compound; symmetry; system; method; remark; result; measured
SiGe; P4322; -; WC; -; calculated band gap E_g 0.38 eV; Si0.5Ge0.5 (alloy, amorphous): optical gap = 1.45 eV (film, hydrogenated a-Si,Ge:H, about 50 at.% Ge, glow discharge, Tauc plot)
TiNi₅Cu₂; No. 139; -; r2SCAN meta-GGA; -; atomic volume 11.2 A^3/atom; -
C6H4FN3; Fdd2; -; HSE06+D3(BJ); -; calculated band gap E_g 4.44 eV; -
Cs3MoO3H3; R3; +2% uniaxial strain along [1-100]; DFT (PBEsol); doubtful: the cell's symmetry or starting geometry may have kept it from a lower structure; "strain energy per atom 1.637 meV per atom; σ (uniaxial, tension positive) 0.483 GPa"; -
C₆H₁₀N₂₂O₄; No. 2; at p = 3 GPa; DFT-LDA; -; calculated band gap E_g 2.36 eV; -
PtTe; P63/mmc; on the lattice of MgTe; WC; -; calculated band gap E_g 0.00 eV; unstrained PtTe (R-3m): band gap = 0 eV (a metal, no gap)
AlGa₄NP₄; No. 1; -1.6% biaxial strain parallel to (001); GFN1-xTB (tight binding); -; "strain energy per atom 4.293 meV per atom; avg. in-plane stress (+ = tension) -2.169 GPa"; -
In₃GaN₄; No. 166; -; HSE06 hybrid DFT; -; "cell parameter a 3.208 Å; lattice constant c 31.53 Å; ρ_calc 8.335 g/cc; mean nearest-neighbour distance 2.255 Å; shortest N–neighbor distance in the first coordination shell 2.186 Å; distance from N to its farthest first-shell neighbor 2.310 Å"; -
In₂PbFeCl₆; No. 148; -; r2SCAN meta-GGA; -; largest local spin magnetic moment μ_spin 3.457 μB; -
CdZn₂HgS₄; No. 82; -; HSE06 hybrid DFT; -; "calculated lowest direct bandgap 2.077 eV; hole effective mass (harmonic mean over directions) 0.349 m_e"; -
Ge₂H₁₂B₂N₂; No. 14; -; r2SCAN+rVV10; -; atomic volume 9.4 A^3/atom; -
Au₂NiSn; No. 123; -; TM; -; ΔE_f 0.02 eV/atom; -
Ga₃AlNAs₃; No. 156; -; r2SCAN meta-GGA; -; "elastic stiffness coefficient c33 185.0 GPa; elastic stiffness coefficient c44 38.22 GPa; Poisson's ratio ν_H in the Hill approximation 0.316; Vickers hardness (empirical model) 5.257 GPa; longitudinal sound velocity v_l (polycrystalline) 5.108 km/s; polycrystalline shear wave velocity 2.649 km/s"; -
SrSiOSe₂; No. 19; -; MACE-MPA-0 (machine-learned potential); -; ΔE_f -1.85 eV/atom; -
Pu3Si2; P4/mbm; -; N12; -; calculated band gap E_g 0.00 eV; -
In₂SnGeTe₄; No. 10; -; PET-OMat-S (machine-learned potential); -; ΔE_f -0.25 eV/atom; -